Simulation summary

As measured, CaSi2 (C12, R-3m) has a density of 2.5 g/cm³. With DFT (r2SCAN), we obtain for CaSi$_{2}$ (calcium disilicide) (space group P4$_{3}$32) a density of 2.488 g/cm^3, a mean nearest-neighbour distance of 2.606 Å, an a of 6.357 Å and a mean interatomic distance between calcium and its 8 nearest neighbouring atoms of 3.178 Å.
Calculations on AlNb2C2 (space group Immm) with DFT (r2SCAN) yield a density of 6.345 g/cm^3, a mean nearest-neighbour distance of 2.147 Å, an a of 3.141 Å, a lattice parameter b of 4.388 Å, a c of 8.995 Å and a ⟨d$_{NN}$⟩ (Al site, 4-fold coordination) of 2.135 Å.
As measured, MgF2 (P42/mnm) has a density of 3.18 g/cm³ (Irtran 1) and a = 4.621, c = 3.052 Å (rutile). With DFT (PBEsol), we obtain for sellaite (magnesium fluoride) a density of 3.166 g/cm^3, a mean nearest-neighbour distance of 1.984 Å, an a of 4.625 Å, a c of 3.055 Å and a ⟨d$_{NN}$⟩ (Mg site, 6-fold coordination) of 1.993 Å.
With r2SCAN+D3(BJ), we obtain for LaY$_{2}$F$_{3}$At$_{6}$ (space group Cm) a density of 7.325 g/cm^3, a mean nearest-neighbour distance of 2.810 Å, an a of 7.254 Å, a lattice parameter b of 12.56 Å, a c of 8.478 Å and a lattice angle β of the conventional cell of 106.6 deg.
Calculations on BaMg$_{2}$In$_{2}$ (space group I4/mmm) with DFT (r2SCAN) yield a density of 4.612 g/cm^3, a mean nearest-neighbour distance of 3.092 Å, an a of 4.892 Å, a c of 12.50 Å and a ⟨d$_{NN}$⟩ (In site, 5-fold coordination) of 2.952 Å.
Calculations on KIn$_{2}$Cu$_{3}$P$_{2}$ (space group R-3m) with DFT (r2SCAN) yield a density of 5.313 g/cm^3, a mean nearest-neighbour distance of 2.572 Å, an a of 5.582 Å, a c of 18.11 Å and a ⟨d$_{NN}$⟩ (In site, 14-fold coordination) of 3.241 Å.
Calculations on ScHfP$_{2}$ (space group R-3m) with DFT (r2SCAN) yield a density of 6.499 g/cm^3, a mean nearest-neighbour distance of 2.627 Å, an a of 3.715 Å, a c of 18.31 Å and a ⟨d$_{NN}$⟩ (Hf site, 6-fold coordination) of 2.623 Å.
Calculations on ordered Hf$_{0.5}$Ti$_{0.5}$Au (space group P4mm) with DFT (r2SCAN) yield a density of 14.25 g/cm^3, a mean nearest-neighbour distance of 2.788 Å, an a of 3.414 Å, a c of 6.199 Å and a d$_{avg}$ (Au site to first-shell neighbours) of 2.979 Å.
With DFT (r2SCAN), we obtain for Sc$_{2}$NiAl (space group P4/mmm) a density of 4.167 g/cm^3, a mean nearest-neighbour distance of 2.787 Å, an a of 3.226 Å, a c of 6.725 Å and a ⟨d$_{NN}$⟩ (Ni site, 8-fold coordination) of 2.737 Å.
Calculations on ZrInSe (space group P4/nmm) with DFT (r2SCAN) yield a density of 7.215 g/cm^3, a mean nearest-neighbour distance of 2.825 Å, an a of 3.881 Å, a c of 8.710 Å and a ⟨d$_{NN}$⟩ (In site, 4-fold coordination) of 2.744 Å.
With hybrid DFT (HSE06), we obtain for Ba$_{2}$TlNbO$_{6}$ (space group Fm-3m) a density of 7.488 g/cm^3, a mean nearest-neighbour distance of 2.199 Å, an a of 8.399 Å and a ⟨d$_{NN}$⟩ (Nb site, 6-fold coordination) of 1.974 Å.
Calculations on Pb$_{2}$SnSTe$_{2}$ (space group Imm2) with hybrid DFT (HSE06) yield a density of 7.249 g/cm^3, a mean nearest-neighbour distance of 3.026 Å and a mean interatomic distance between sulfur and its 6 nearest neighbouring atoms of 3.045 Å.
Measurements on HfNi (Cmcm) find a = 3.22, b = 9.82, c = 4.12 Å (cell quoted from ICSD entry 638689, on the paper's own axes). With DFT (PBEsol), we obtain for B33 HfNi (space group Cmcm) a density of 12.60 g/cm^3, a mean nearest-neighbour distance of 2.606 Å, an a of 3.204 Å, a lattice parameter b of 9.713 Å, a c of 4.018 Å and a ⟨d$_{NN}$⟩ (Hf site, 7-fold coordination) of 2.655 Å.
With DFT (r2SCAN), we obtain for Cu$_{2}$CdSiSe$_{2}$Te$_{2}$ (space group C2) a density of 5.629 g/cm^3, a mean nearest-neighbour distance of 2.448 Å, an a of 12.72 Å, a lattice parameter b of 5.951 Å, a c of 5.930 Å and a lattice angle β of the conventional cell of 116.5 deg.
Calculations on MnCu$_{2}$SnTe$_{3}$Se (space group Cm) with DFT (r2SCAN) yield a density of 5.678 g/cm^3, a mean nearest-neighbour distance of 2.524 Å, an a of 8.593 Å, a lattice parameter b of 8.593 Å, a c of 7.392 Å and a lattice angle β of the conventional cell of 125.2 deg.
With DFT (r2SCAN), we obtain for LiTiRhPb (space group F-43m) (+0.5% uniaxial strain along [001]) a density of 9.428 g/cm^3, a mean nearest-neighbour distance of 2.753 Å, a shortest Ti nearest-neighbour distance of 2.753 Å, a longest Ti–X distance (X = first-shell neighbor) of 2.753 Å and an average strain perpendicular to the loading direction of -0.194 %.
With DFT (r2SCAN), we obtain for Mg4SiGeO8 (space group I-4) a density of 3.313 g/cm^3, a mean nearest-neighbour distance of 1.772 Å, an a of 7.026 Å, a c of 6.618 Å, a mean interatomic distance between silicon and its 4 nearest neighbouring atoms of 1.643 Å and a mean interatomic distance between germanium and its 4 nearest neighbouring atoms of 1.753 Å.
With DFT (r2SCAN), we obtain for SrCdSSe (space group R3m) a density of 5.134 g/cm^3, a mean nearest-neighbour distance of 2.870 Å, an a of 4.180 Å, a c of 19.95 Å and a ⟨d$_{NN}$⟩ (Cd site, 6-fold coordination) of 2.841 Å.
Calculations on NbSnSSe$_{3}$ (space group P3m1) with r2SCAN+D3(BJ) yield a density of 5.691 g/cm^3, a mean nearest-neighbour distance of 2.610 Å, an a of 3.638 Å, a c of 12.23 Å and a ⟨d$_{NN}$⟩ (Nb site, 6-fold coordination) of 2.579 Å.
With hybrid DFT (HSE06), we obtain for Mg$_{3}$Zn$_{2}$CdCl$_{6}$ (space group C2/m) a density of 2.456 g/cm^3, a mean nearest-neighbour distance of 2.656 Å, an a of 6.233 Å, a lattice parameter b of 10.92 Å, a c of 10.69 Å and a lattice angle β of the conventional cell of 100.7 deg.
As measured, SrHfO3 (perovskite) has a density of 7.74 g/cm³ (from unit-cell volume). With DFT (r2SCAN), we obtain for SrHfO$_{3}$ (strontium hafnate) (space group R-3) a density of 7.051 g/cm^3, a mean nearest-neighbour distance of 2.131 Å, an a of 5.648 Å, a c of 16.07 Å and a ⟨d$_{NN}$⟩ (Sr site, 6-fold coordination) of 2.533 Å.
With DFT (r2SCAN), we obtain for Ba$_{2}$SrMgAg$_{2}$ (space group I4/mmm) a density of 4.782 g/cm^3, a mean nearest-neighbour distance of 3.492 Å, an a of 5.774 Å, a c of 25.09 Å, a mean interatomic distance between barium and its 13 nearest neighbouring atoms of 3.756 Å and a mean interatomic distance between strontium and its 13 nearest neighbouring atoms of 3.753 Å.
Calculations on Mg3ZnSTe3 (space group Pmm2) with DFT (r2SCAN) yield a density of 3.900 g/cm^3, a mean nearest-neighbour distance of 2.565 Å, an a of 4.361 Å, a lattice parameter b of 8.743 Å, a c of 6.178 Å and a mean interatomic distance between magnesium and its 4 nearest neighbouring atoms of 2.688 Å.
Calculations on LaAgMgAl$_{4}$ (space group P4/mmm) with DFT (r2SCAN) yield a density of 4.227 g/cm^3, a mean nearest-neighbour distance of 2.816 Å, an a of 4.555 Å, a c of 7.176 Å and a ⟨d$_{NN}$⟩ (Al site, 11-fold coordination) of 3.061 Å.